Simulation summary

crystal	symmetry	case	theory	average volume per atom [Å³ per atom]	experimental value
CdZnO2	R3m, rhombohedral	under biaxial strain of +1% in the (0001) plane	DFT (PBE)	14.7	-
Sn2ZnTe3	P-3m1, trigonal	-	SevenNet-0 (machine-learned potential)	29.6	-
liberite (Li2BeSiO4)	-	uniaxially strained by +2.25% along [010]	optB88-vdW	9.2	unstrained Li2BeSiO4 (Pc): volume 8.88 Å³/atom (diffraction)
MgAgCd2	Fm-3m, cubic	-	SCAN	19.0	-
TaZrSi2	R-3m, rhombohedral	under biaxial strain of +2% in the (0001) plane	DFT (r2SCAN)	18.4	-
In2GaBN4	Cm, monoclinic	-	DFT (PBE)	12.1	-
wurtzite InAs	P63mc	-	DFT-LDA	27.3	InAs (F-43m): volume 27.79 Å³/atom (diffraction)
Cr2Tl	I4/mmm	-	DFT (PBEsol)	14.6	-
In2TeS	R-3m, rhombohedral	at 1.5 GPa	SevenNet-0 (machine-learned potential)	26.5	-
WSi2	Fm-3m, cubic	-	DFT (PBE)	17.0	WSi2 (I4/mmm): volume 13.48 Å³/atom (diffraction)
B2 BaS	-	-	DFT (r2SCAN)	28.2	BaS (Fm-3m): volume 32.58 Å³/atom (diffraction)
InGaSbAs	R3m, rhombohedral	-	DFT (PBE)	30.1	-
GaAlP2	P3m1	-	PET-OMat-S (machine-learned potential)	20.9	-
Ga5AlN6	P3m1	-	DFT (r2SCAN)	11.2	-
Cs2MgS2O6	R-3m, rhombohedral	-	DFT (PBEsol)	16.6	-
cubic BAs	F-43m	-	DFT (PBEsol)	13.6	volume 13.63 Å³/atom (diffraction)